Simulation summary

NiCu₂In [P4/mmm] by DFT-LDA => cell volume per atom 12.7 Å^3/atom
ordered InP₀.₂₅As₀.₇₅ [P3m1] by GGA-PBEsol => cell volume per atom 27.5 Å^3/atom
HfNiRhIn [F-43m], on the lattice of HfRuRhIn by GGA-PBEsol => density of states within about 0.2 eV of the Fermi energy 0.682 states/eV per atom, mean Fermi speed 4.161 10⁵ m/s, maximum atom-resolved spin moment 0.000 μB, direction-averaged Drude plasma frequency 4.600 eV, direction-averaged ρλ 10.58 10⁻¹⁶ Ω m²
cuprous phosphide [P6₃22] by GGA-PBEsol => cell volume per atom 13.6 Å^3/atom [experimental value: Cu3P (P63cm): volume 12.61 Å³/atom (diffraction)]
ordered AlAs₀.₅Sb₀.₅ [P4̄m2], under uniaxial strain of -0.5% in the [110] direction by DD-PBE0 => theoretical lowest direct band-gap energy E_dir 1.128 eV
CoRhAs2 [Pmn21] by optB88-vdW => density of states within about 0.4 eV of the Fermi energy 0.617 states/eV per atom, energy of mixing ΔE_mix (reference states: RhAs and CoAs, both in space group Pnma) 42.21 meV/atom
Sn₄S₅ [I4/m], (110)-plane biaxial strain: -1.2% by PET-OMAD-S (machine-learned potential) (remark: without LO-TO splitting) => ω_max(Γ) 218 cm⁻¹
ordered K₀.₅Na₀.₅MgBi [P4mm] by HSE => theoretical electronic band gap 0.69 eV
FePtNi10 [C2/m], -2.4% uniaxial strain along [010], other dimensions held by GGA-PBEsol (remark: without LO-TO splitting) => ω_max(Γ) 317 cm⁻¹
Mg₂BeZnSe₄ [I4̄2m] by PET-MAD-S 1.6+D3(BJ) (machine-learned potential) => incompressibility 58 GPa
LaRu₂SiAs [I4mm], (001)-plane biaxial strain: +1% by LDA+SOC => theoretical electronic band gap 0.00 eV
Al₆P₂AsSb₃ [P3m1], at the lattice parameters of Ga₆P₂AsSb₃ by r²SCAN => theoretical lowest direct band-gap energy E_dir 0.804 eV
AgScGeS₄ [I4̄] by r²SCAN => conduction-band effective mass 0.96 m0
Ba₃SeO₆ [R3̄] by mTASK (remark: doubtful) => hole conductivity effective mass (directional harmonic mean) 2.941 m0
W2IrNi [P4/mmm] by PET-OMat-S (machine-learned potential) => incompressibility 281 GPa
Bi₂OSe₂ [C2/m] by HSE06+D3(BJ) => cell volume per atom 23.6 Å^3/atom